First-principles data

* potassium lutetium sulfide KLuS2 (space group No. 166), -3% (10-10) biaxial strain: r²SCAN lowest zone-centre optic mode frequency (negative when imaginary) 111.5 cm-1, mean electronic dielectric constant ε∞ 4.659, static refractive index n(0) averaged over directions 2.159
* lead zirconium titanium oxide Pb3ZrTi2O9 (space group No. 99), +2.25% (001) biaxial strain: PBE+U effective mass of electrons 1.03 mₑ
* sodium lanthanum zirconium oxide NaLaZr2O6 (space group No. 44), +2% [010] uniaxial strain: PBEsol maximum first-shell bond length around zirconium 2.165 Å, mean ε_trans -0.406 %
* SiSe2 (space group No. 72): r²SCAN+D3(BJ) atomic volume 27.9 Å^3/atom; vs experiment: volume 28.28 Å³/atom (diffraction)
* hexagonal NiMg2 (space group No. 180), under biaxial strain of +2.4% in the (11-20) plane, other dimensions fixed: PBE mean nearest-neighbour distance 2.677 Å, d_min(Mg–first shell) 2.684 Å, maximum first-shell bond length around magnesium 3.493 Å
* Y2GeSiO7 (space group No. 8): MACE-MPA-0+D3(BJ) (machine-learned potential) (remark: without LO-TO splitting) highest-frequency Γ mode without LO–TO splitting 969 cm-1
* sarcopside-type Ni3P2O8 (space group P21/c), at 6 GPa: PBEsol (remark: doubtful) effective mass of electrons 2.87 mₑ
* As2S3, sheet, on the lattice of As2Se3: PBEsol IP 5.66 eV
* ZnSnO2 (space group Imma): rev-vdW-DF2 hole effective mass (harmonic mean over directions) 1.099 mₑ
* intermetallic Ag4PdCuSn2 (space group No. 6): PET-OMat-S (machine-learned potential) lowest zone-centre optic mode frequency (negative when imaginary) 55.74 cm-1
* delta-HfN: PBE elastic constant C44 124.2 GPa, Poisson's ratio (Hill) 0.250, longitudinal sound velocity vl (polycrystalline) 5.930 km/s, polycrystalline transverse sound velocity 3.423 km/s, elastic-constant Debye temperature TD 500.3 K; vs experiment: C44 150 GPa (rock salt), Poisson's ratio 0.25 (cubic), Debye temperature 291 K (NaCl type, 298 K, diffraction, X-ray Debye-Waller factors)
* CdMnSe2 (space group C2/m): PBEsol d_min(Se–first shell) 2.670 Å, maximum first-shell bond length around selenium 2.829 Å